Computed values

compound; space group; case; experiment; functional; remark; result
CoZn; P-6m2; -; -; PBEsol; -; net magnetic moment 0.64 μB per atom
TiGeSi2O8; P3m1; -; -; r2SCAN; doubtful; hole mass (harmonic mean over directions) 1.900 m_e
TiGeO4; F-43m; -; -; PBEsol+U; doubtful; mean electron effective mass 1.97 electron masses
Zn3S2Se; Imm2; -; -; PET-OMat-S (machine-learned potential); -; volume 21.3 Å³ per atom
ordered Hf0.4Zr0.6O2; R-3m; uniaxial strain ε = -1% along [0001]; -; PET-MAD-S 1.6 (machine-learned potential); -; "energy relative to the unstrained cell 0.778 meV/atom; uniaxial stress, positive in tension -2.263 GPa"
hafnium titanium zirconium oxide (HfTiZr2O8); I-42m; +1.5% isotropic strain within the (110) plane; -; PBE; -; static dielectric constant 38.8
manganese cobalt nickel antimonide (Mn2CoNiSb2); R3m; -0.8% isotropic strain within the (11-20) plane; -; PBE; doubtful: the average over energy may be far from the value at the Fermi level itself, and can even change the other way; "density of states within about 0.2 eV of the Fermi level 0.398 states/eV per atom; spin polarisation near the Fermi level 86.49 %"
sodium lithium iron fluoride (NaLiFe2F6); Amm2; FM ordering; -; vdW-DF-cx; -; net magnetic moment 0.80 μB per atom
Cs2PdI2F4; C2/m; -1.2% isotropic strain within the (010) plane; -; HSE06@PBE; -; calculated band gap 1.26 eV
zirconium platinum germanide (ZrPtGe); F-43m; -; -; PBE; -; "hole mass (harmonic mean over directions) 0.373 m_e; shear modulus (Hill average) 61.39 GPa; Young's modulus (Hill average) 161.4 GPa; elastic constant C11 206.8 GPa; elastic constant C12 114.3 GPa"
copper sulfide (CuS); Fm-3m; -; -; r2SCAN; -; "density of states within about 0.2 eV of the Fermi level 0.504 states/eV per atom; mean Fermi velocity 7.846 10⁵ m/s"
manganese mercury sulfide (MnHg2S3); I-4m2; +1.5% isotropic strain within the (100) plane; -; PET-OMat-S+D3(BJ) (machine-learned potential); -; volume 24.5 Å³ per atom
ordered Si0.5Ge0.5; P3m1; +1.5% isotropic strain within the (0001) plane; -; r2SCAN0; -; calculated smallest direct gap 2.145 eV
rock salt ScAs; -; -; -; PBEsol; without LO-TO splitting; highest zone-center phonon frequency 247 cm⁻¹
TiMoAlC; P-3m1; +1% biaxial strain in the (0001) plane; -; PET-OMat-S (machine-learned potential); -; lowest optical phonon at the zone centre (negative if imaginary) 88.21 cm⁻¹
Bi4S3Te3; -; sheet; -; PBE; -; calculated smallest direct gap 1.276 eV
HfVSe2Te2; -; 2D slab; -; r2SCAN; -; "density of states within about 0.2 eV of the Fermi level 0.345 states/eV per atom; spin polarisation near the Fermi level 57.11 %; largest spin moment on one atom 1.710 μB"
Bi3SbTe6; Pm; +3% isotropic strain within the (001) plane; -; PBE+D3(BJ); -; "longest distance from Sb to its first shell of neighbours 3.244 Å; strain normal to the (001) plane -3.400 %"
α-GaN; -; -; band gap = 3.4 eV (wurtzite, optical); PBE+D3(BJ); -; calculated band gap 1.93 eV
ZrTi3O8; C2/m; +2% biaxial strain in the (001) plane, other dimensions held; -; LDA; -; "energy relative to the unstrained cell 14.21 meV/atom; mean in-plane stress, positive in tension 10.50 GPa"
tin oxide (SnO2); P3221; -; -; rev-vdW-DF2; -; lowest optical phonon at the zone centre (negative if imaginary) 99.05 cm⁻¹
Mn2Fe3Co7 intermetallic; Fmmm; -; -; MEAM (force field); -; "shear modulus (Hill average) 70.54 GPa; Young's modulus (Hill average) 189.4 GPa; Poisson's ratio (Hill average) 0.343; longitudinal speed of sound in a polycrystal 5.932 km/s; transverse speed of sound in a polycrystal 2.903 km/s; elastic Debye temperature 431.2 K"
strontium magnesium telluride (SrMgTe4); P21/c; -; -; PET-OMAD-S (machine-learned potential); -; "shear modulus (Hill average) 11.55 GPa; Young's modulus (Hill average) 31.04 GPa"
In3GaSe3S; P3m1; -; -; PBE+D3(BJ); -; bulk modulus 28 GPa
ordered W0.5Mo0.5Se2; C2/m; -4.5% strain along the [010] axis, no transverse cell relaxation; -; CHGNet 0.3.0+D3(BJ) (machine-learned potential); -; "energy relative to the unstrained cell 21.85 meV/atom; uniaxial stress, positive in tension -7.321 GPa"
B2 AuZn; Pm-3m; -; bulk modulus = 131.5 GPa (single crystal, from measured elastic constants); BLYP; -; bulk modulus 84 GPa
manganese zinc telluride (MnZnTe2); R3m; -; -; PBEsol; not the ground state; "density 5.345 g/cm³; mean distance to the nearest neighbour 2.651 Å; lattice constant a 4.350 Å; lattice constant c 21.36 Å; mean distance from the Mn site to its 4 nearest neighbours 2.683 Å"
BiSb3Se2Te4; -; sheet; -; PBE; -; lowest optical phonon at the zone centre (negative if imaginary) 38.49 cm⁻¹
Bi2Sb4SeTe8; Cm; +3% isotropic strain within the (100) plane; -; SevenNet-l3i5+D3(BJ) (machine-learned potential); -; volume 32.3 Å³ per atom
ordered Si0.5Sn0.5; Pmma; under biaxial strain of +1.5% in the (001) plane, other dimensions fixed; -; PBE; doubtful; density of states within about 0.2 eV of the Fermi level 0.065 states/eV per atom
Na2TaNbO6; R-3; -3% uniaxial strain along [0001]; -; PBE; -; calculated smallest direct gap 2.318 eV
hexagonal GaS; -; -; highest zone-centre phonon = 360.7 cm⁻¹ (β, 298 K, A1g mode, Raman); vdW-DF-C09; without LO-TO splitting; highest zone-center phonon frequency 363 cm⁻¹